Simulation summary

ZrVN2 [P4/mmm] / DFT-r2SCAN (remark: doubtful) / total magnetic moment per atom 0.5 μB/atom
Ruddlesden-Popper La2CoO4 [I4/mmm], -2% equibiaxial strain in (110) / DFT-PBE / total magnetic moment per atom 0.2 μB/atom
2H-MoTe2 / GW (G0W0 from PBEsol) / theoretical Eg^dir 1.230 eV [experiment: smallest direct gap 1.06 eV (spectroscopic ellipsometry)]
BaMg2PAs [P4mm] / DFT-PBEsol / electron effective mass m* 0.35 m0
wurtzite ZnO [P63mc], -1.5% biaxial strain in the (0001) plane / HSE06@PBE / theoretical energy gap 2.6 eV [experiment: unstrained ZnO (P63mc): band gap 3.35 eV (300 K)]
PdPt3SiGe3 [Pm] / DFT-PBEsol / ΔEf -0.6 eV/atom
GeSiAs2O [Cc] / DFT-PBEsol (remark: doubtful) / total (electronic + ionic) dielectric constant 15
PtGe2 [P6/mmm] / vdW-DF-cx (remark: doubtful: it includes the strain energy of another functional's geometry) / ΔEf 0.2 eV/atom
Cs3KRb2Cl3Br3 [Cmm2], +1.2% equibiaxial strain in (010) / HSE06@PBE / theoretical Eg^dir 5.335 eV
NaBiO2 [R-3m] / DFT (LDA) / reciprocal of the direction-averaged inverse hole effective mass 2.563 m0
LiBe2SiGe [P4/nmm], -0.5% equibiaxial strain in (001) / DFT-PBE / strain-induced change in total energy 0.294 meV/atom / direction-averaged in-plane stress σip (positive for tension) -0.804 GPa
Ta2O5 [Pmmn] / DFT-PBEsol / longest Ta–X distance (X = first-shell neighbor) 2.194 Å
Be2RuPt [P4/mmm], at 2 GPa / DFT-PBEsol / mean atomic volume 11 Å³ per atom
CoPdSi4 [P4/mmm] / PET-OMat-S (machine-learned potential) / ΔEf -0.4 eV/atom
L12 Cu3Ag, (001) plane strained biaxially by +2%, remaining dimensions unchanged / DFT-r2SCAN / near-Fermi-level density of states (DOS, window half-width ≈ 0.2 eV) 0.275 states/eV per atom / strain-induced change in total energy 8.607 meV/atom / direction-averaged in-plane stress σip (positive for tension) 5.395 GPa
GaTaC2 [P63mc] / DFT-PBEsol / ΔEf 0.3 eV/atom
Mg5Zn2O7 [R-3m] / DFT-PBEsol (remark: without LO-TO splitting) / highest phonon wavenumber at q = 0 (without LO–TO splitting) 664 1/cm
Pd3Ni5Si8 [Cm], +1.5% uniaxial deformation along [001] / PET-OMat-S (machine-learned potential) / mean atomic volume 13 Å³ per atom
ordered GaP0.5As0.5 [P3m1], -2% equibiaxial strain in (10-10) / DFT-PBEsol / theoretical energy gap 0.6 eV [experiment: unstrained GaP0.5As0.5 (alloy, F-43m): band gap 2.05 eV]
Pb2ZrSnO6 [I4mm] / DFT-PBE (remark: doubtful) / reciprocal of the direction-averaged inverse hole effective mass 0.718 m0
W3HfS8 [P-6m2], -3% equibiaxial strain in (0001) / vdW-DF-cx / near-Fermi-level density of states (DOS, window half-width ≈ 0.4 eV) 0.129 states/eV per atom
Hf2TiS6, two-dimensional (2D) nanosheet / rev-vdW-DF2 / theoretical Eg^dir 0.549 eV
LuCr4Mn3O12 [Im-3] / PBE+U / theoretical lowest unoccupied minus highest occupied band energy on the Brillouin-zone sampling grid (can exceed the band gap, 0 if smaller than 0.1 eV) 1.58 eV
AlInO3 [R-3c] / DFT-PBE / reciprocal of the direction-averaged inverse hole effective mass 1.836 m0
Ba2ZrSnO6 [P4/mmm] / DFT-PBEsol (remark: doubtful) / reciprocal of the direction-averaged inverse hole effective mass 1.334 m0
GeSi7 [P-43m], -2.25% biaxial strain in the (001) plane / DFT-PBE (remark: without LO-TO splitting) / highest phonon wavenumber at q = 0 (without LO–TO splitting) 513 1/cm
GaAl5P6 [Cm], -2.4% uniaxial deformation along [010] / DFT-PBEsol / electron effective mass m* 0.33 m0
BSb3As4 [Amm2] / DFT (LDA) / theoretical energy gap 0.0 eV
TaW3S4Se4 [P3m1] / DFT-PBE / near-Fermi-level density of states (DOS, window half-width ≈ 0.4 eV) 0.183 states/eV per atom
rock-salt SrS, under 6 GPa pressure / DFT (LDA) / reciprocal of the direction-averaged inverse hole effective mass 0.473 m0
Pb2CdSn3Te6 [P4/mmm], +0.5% uniaxial deformation along [110] / MACE-MPA-0 (machine-learned potential) / strain-induced change in total energy 0.214 meV/atom / uniaxial stress (+ tensile, − compressive) 0.409 GPa
BiRuO3 [R3c], -3.6% biaxial strain in the (0001) plane / PET-OMAD-S (machine-learned potential) / mean atomic volume 12 Å³ per atom